Simulation summary

GW (G₀W₀@r²SCAN) gives La2CrO6 (C2/c) a theoretical direct gap E_g^dir of 3.92 eV, a quasiparticle renormalization factor Z at the VBM of 0.75, a quasiparticle renormalization factor Z at the CBM of 0.73, a theoretical energy gap including spin-orbit interaction of 3.91 eV and a theoretical direct band gap with SOC of 3.91 eV. Measurements on it find a band gap of 2.39 eV (powder, diffuse reflectance absorption edge). GW (G₀W₀@r²SCAN) predicts that rock salt RbI (Fm-3m) has a theoretical direct gap E_g^dir of 6.51 eV, a quasiparticle renormalization factor Z at the VBM of 0.82, a quasiparticle renormalization factor Z at the CBM of 0.86, a theoretical energy gap including spin-orbit interaction of 6.20 eV and a theoretical direct band gap with SOC of 6.20 eV. In experiments on it, the band gap is 6.3 eV (NaCl structure) and the band gap is 6.1 eV (rocksalt). r²SCAN predicts that Co2Pd (Pnma) has a plasma energy ħω_p of 5.60 eV, an rms electron group velocity at E_F of 5.08 ×10⁵ m/s, a product of electrical resistivity ρ and carrier mean free path λ of 11.5 ×10⁻¹⁶ Ω m², a minimum plasma energy ħω_p of 5.42 eV, a largest principal plasma frequency of 5.71 eV and a ρ × λ (best axis) of 10.4 ×10⁻¹⁶ Ω m². r²SCAN predicts that the 119Sn Mössbauer spectrum of Ca6Sn2NH (Fm-3m) has a δ_IS (Sn, rel. to CaSnO3 or SnO2) of 1.69 mm/s and a quadrupole splitting ΔE_Q of Sn of 0.00 mm/s. r²SCAN gives Zr2TaPd (P4/mmm) an average Zr Bader charge of 1.12 e, an average Ta Bader charge of -0.85 e and an average Pd Bader charge of -1.39 e. r²SCAN predicts that La7In3N2 (Cmmm) has a d_NN(La–N) of 2.47 Å and a d_NN(La–In) of 3.54 Å. r²SCAN+rVV10 shifted to the HSE06 gap gives Pb3MgCl8 (R-3m) a long-wavelength index of refraction of 1.96, an ion-clamped dielectric constant of 3.85, a RI at 589 nm of 2.02, a Δn (long-wavelength limit) of 0.106, a double refraction for 589 nm light of 0.116 and an Abbe number of 24. r²SCAN gives ZnPdTeO6 (P-31c) a n(Te 5p) per atom summed over filled states of 1.2, an occupied Te 5p band center relative to the valence band maximum of -5.80 eV, a n(O 2p) per atom summed over filled states of 5.0 and an occupied O 2p band center relative to the valence band maximum of -3.12 eV. r²SCAN gives ZrFe4Pd (F-43m) a plasma energy ħω_p of 3.07 eV, an rms electron group velocity at E_F of 2.26 ×10⁵ m/s, a product of electrical resistivity ρ and carrier mean free path λ of 16.3 ×10⁻¹⁶ Ω m² and a transport spin polarization P_t of 45 %. r²SCAN gives Hf2MoAl (P4/mmm) a lightness (L*) of 76, a CIELAB a* (+ red, − green) of 1, a yellowness (b*) of -4 and a colour coordinate C* (CIELAB) of 4. r²SCAN gives Sr2Ru5B4 (Fmmm) a size of the B NMR quadrupolar coupling C_Q of 0.861 MHz and a highest pure quadrupole resonance frequency of boron of 0.438 MHz. r²SCAN+rVV10 gives Li2BaSnSe4 (I-42m) an in-plane electron effective mass m*_ab of 0.54 mₑ and an electron effective mass along c of 0.45 mₑ.